{"formula": "fluorite-type CoSi2", "case": "(001) in-plane biaxial strain of +1.2%", "xc": "GFN1-xTB (tight binding)", "average volume per atom [Å3/atom]": 13.8, "experimental value": "unstrained CoSi2 (Fm-3m): volume = 12.87 Å³/atom (diffraction)"}
{"formula": "Co3Cu2Ni", "sg": "No. 8", "case": "ε_[010] = -1%, uniaxial", "xc": "EAM (force field)", "ΔE vs. the undeformed cell [meV per atom]": 0.674, "applied uniaxial stress (σ > 0 for tension) [GPa]": -1.956}
{"formula": "ZrGe", "sg": "Fm-3m", "xc": "GGA-PBEsol", "density of states within about 0.2 eV of the Fermi energy [states/eV per atom]": 0.244, "avg. Fermi velocity vF [10⁵ m/s]": 4.773}
{"formula": "AuKTe5", "sg": "No. 72", "xc": "GGA-PBE", "formation energy from the elements [eV/atom]": -0.26}
{"formula": "B2 AuCd", "xc": "rVV10", "remark": "without LO-TO splitting", "highest-frequency Γ mode without LO–TO splitting [cm^-1]": 108}
{"formula": "ClO4Rb", "sg": "No. 216", "case": "(001) in-plane biaxial strain of +1.2%", "xc": "mBJ", "electron effective mass [m_e]": 1.09}
{"formula": "Ba2O6SnTi", "sg": "No. 123", "case": "ε_[001] = +2.4%, uniaxial", "xc": "r²SCAN", "ΔE vs. the undeformed cell [meV per atom]": 5.219, "applied uniaxial stress (σ > 0 for tension) [GPa]": 5.282}
{"formula": "Zn2Mn3O5", "sg": "I4/mmm", "xc": "MACE-MPA-0 (machine-learned potential)", "frequency of the lowest Γ-point optical mode (negative values denote imaginary frequencies) [cm^-1]": 82.89}
{"formula": "PtCuCo", "sg": "F-43m", "xc": "GGA-PBE", "formation energy from the elements [eV/atom]": 0.46}
{"formula": "HfO8TaTi2", "sg": "No. 6", "xc": "r²SCAN", "calculated band-gap energy [eV]": 0.00}
{"formula": "AlHf4N2Sc", "sg": "No. 187", "xc": "MACE-MPA-0 (machine-learned potential)", "frequency of the lowest Γ-point optical mode (negative values denote imaginary frequencies) [cm^-1]": 42.99}
{"formula": "NaOH", "sg": "Pbcm", "case": "-0.75% biaxial strain in the (010) plane", "xc": "mBJ", "remark": "doubtful", "hole effective mass (harmonic mean over directions) [m_e]": 2.362}
{"formula": "WMoSSe3", "sg": "Cm", "xc": "HSE", "calculated band-gap energy [eV]": 1.30}
{"formula": "zinc-blende CuCl", "sg": "F-43m", "xc": "GW (G0W0 from PBE)", "calculated direct gap Eg,dir [eV]": 1.451, "experimental value": "band gap = 3.5 eV (direct, approximate)"}
{"formula": "ordered In0.75Ga0.25P", "sg": "No. 25", "case": "+3% biaxial strain in (001), no Poisson relaxation", "xc": "GGA-PBEsol", "electron effective mass [m_e]": 0.04}
{"formula": "In2Mg2O5", "sg": "No. 194", "case": "(11-20) in-plane biaxial strain of +2%", "xc": "r²SCAN", "calculated direct gap Eg,dir [eV]": 2.113}
{"formula": "MoTe2", "case": "ultrathin sheet", "xc": "rVV10", "electron affinity χ [eV]": 3.99}
{"formula": "SeSn", "case": "ultrathin sheet, strained -1% along both in-plane axes", "xc": "HSE06@PBE", "ionization potential [eV]": 4.19}
{"formula": "MoN2Ti", "sg": "No. 187", "case": "P-6m2 atomic arrangement with 12% mixed pairs", "xc": "r²SCAN", "density of states within about 0.4 eV of the Fermi energy [states/eV per atom]": 0.416}
{"formula": "Al4MgO8Zn", "sg": "No. 216", "xc": "PBE+D4", "calculated direct gap Eg,dir [eV]": 4.509}
{"formula": "AgAsS3Sr", "sg": "No. 9", "xc": "PW91", "remark": "doubtful", "hole effective mass (harmonic mean over directions) [m_e]": 2.138}
{"formula": "ordered Hf0.75Zr0.25O2", "sg": "No. 115", "case": "pressurized to 6 GPa", "xc": "r²SCAN", "average volume per atom [Å3/atom]": 10.7}
{"formula": "Al6Pt3Rh", "sg": "No. 156", "xc": "GGA-PBEsol", "formation energy from the elements [eV/atom]": -0.96}
{"formula": "HfN3W2", "sg": "No. 164", "xc": "GGA-PBE", "calculated density [g cm⁻³]": 15.17, "mean nearest-neighbour (NN) spacing [Å]": 2.184, "cell length a [Å]": 3.079, "lattice parameter c [Å]": 7.842, "⟨d⟩ from the W site to its 6 NNs [Å]": 2.210}